First-principles data

## cadmium tungsten nitride (CdWN₂) (P6₃/mmc), on the lattice of ZnWN2
DFT (PBEsol) results
computed smallest direct gap: 1.432 eV

## scheelite-type YVO₄ (I4₁/a), +1.2% biaxial strain in the (100) plane
hybrid DFT (HSE06) results
computed smallest direct gap: 4.460 eV
energy relative to the unstrained cell: 2.204 meV/atom
mean in-plane stress, positive in tension: 2.606 GPa
experiment: unstrained YVO4 (I41/amd): band gap 3.5 eV (host of activated phosphor)

## Li2CuSbS4 (Pc)
Hartree-Fock results
onset of strong absorption (10 per μm): 9.127 eV
reflectance at 589 nm: 8.536 %
refractive index at 589 nm: 1.825
extinction coefficient at 589 nm: 0.000
refractive index at 193 nm: 2.000
extinction coefficient at 193 nm: 0.000

## Au₂CuSn intermetallic (Fm3̄m)
DFT (r2SCAN) results
lowest optical phonon at the zone centre (negative if imaginary): 72.58 cm⁻¹

## Ag₃Cu₄ intermetallic (I4/mmm), -2% biaxial strain in the (001) plane
DFT (PBEsol) results
density of states within about 0.2 eV of the Fermi level: 0.289 states/eV per atom
energy relative to the unstrained cell: 1.132 meV/atom
mean in-plane stress, positive in tension: -0.750 GPa

## Ac2O3 (P-3m1), -1% biaxial strain in the (0001) plane
hybrid DFT (HSE06) results
volume: 18.0 Å³ per atom
experiment: unstrained Ac2O3 (P-3m1): volume 18.16 Å³/atom (diffraction)

## lithium tantalum oxide (Li₂TaO₃) (C2/m), C2/m order
DFT (r2SCAN) results
volume: 9.5 Å³ per atom

## FePd₆Ni₂ intermetallic (Fmmm), +1.2% biaxial strain in the (001) plane
DFT (PBEsol) results
lattice constant a: 3.867 Å
lattice constant b: 11.15 Å
lattice constant c: 11.28 Å
density: 11.09 g/cm³
mean distance to the nearest neighbour: 2.572 Å
shortest distance from Pd to its first shell of neighbours: 2.569 Å

## UPt₂In intermetallic (Fm3̄m)
DFT (PBEsol) results
remark: not the ground state
volume: 19.1 Å³ per atom

## TmMn₂Sn₂ intermetallic (I4/mmm), on the lattice of TmMn2Ge2
DFT (PBEsol) results
net magnetic moment: 1.04 μB per atom

## Sr2Cu2MgO2Se2 (I4/mmm)
DFT (r2SCAN) results
hole mass (harmonic mean over directions): 0.660 m_e

## alpha-Na₂UO₄, +3% shear strain between [100] and [010]
DFT (r2SCAN) results
energy relative to the unstrained cell: 1.164 meV/atom
shear stress: 0.898 GPa

## cobalt iridium germanide (CoIr₂Ge₄) (C2/m)
DFT (LDA) results
density of states within about 0.2 eV of the Fermi level: 0.480 states/eV per atom
spin polarisation near the Fermi level: -11.48 %
largest spin moment on one atom: 0.223 μB

## zirconium manganese germanide (ZrMnGe) (P6̄2m), on the lattice of TaMnGe
DFT (PBEsol) results
net magnetic moment: 0.29 μB per atom

## Ba2LaRuO6 (R-3), -1.6% uniaxial strain along [1-100]
hybrid DFT (HSE06) results
net magnetic moment: 0.30 μB per atom

## 3R-LaCuO₂, +1.5% biaxial strain in the (11-20) plane
DFT (r2SCAN) results
remark: doubtful
hole mass (harmonic mean over directions): 2.107 m_e

## TaRu₄ intermetallic (I4/m)
DFT (PBEsol) results
formation energy: -0.07 eV per atom

## UNi2In (Fm-3m), +3.6% biaxial strain in the (001) plane
DFT (PBEsol) results
remark: without LO-TO splitting
highest zone-center phonon frequency: 169 cm⁻¹

## copper aluminum telluride (CuAlTe₂) (I4̄2d)
B3LYP results
computed smallest direct gap: 2.514 eV
experiment: band gap 2.06 eV

## NiGaSi₂O₆ (R3)
PBEsol+SOC results
density of states within about 0.2 eV of the Fermi level: 0.509 states/eV per atom
largest spin moment on one atom: 1.001 μB
largest orbital moment on one atom, in size: 0.195 μB

## CdCrSi₄O₁₀ (P4/ncc)
DFT (r2SCAN) results
elastic constant C44: 18.39 GPa
largest spin moment on one atom: 3.213 μB
Poisson's ratio (Hill average): 0.369
longitudinal speed of sound in a polycrystal: 6.838 km/s
transverse speed of sound in a polycrystal: 3.118 km/s
elastic Debye temperature: 448.1 K

## CmS2 (Fm-3m)
PBEsol+U+SOC results
density of states within about 0.2 eV of the Fermi level: 0.711 states/eV per atom
largest spin moment on one atom: 6.499 μB
largest orbital moment on one atom, in size: 0.050 μB

## sodium manganese chloride (Na₂Mn₃Cl₈) (R3̄m), spins 120° order
DFT (r2SCAN) results
net magnetic moment: 0.00 μB per atom

## Hf₅Ga₃ intermetallic (P4/mmm)
DFT (PBEsol) results
density of states within about 0.2 eV of the Fermi level: 0.601 states/eV per atom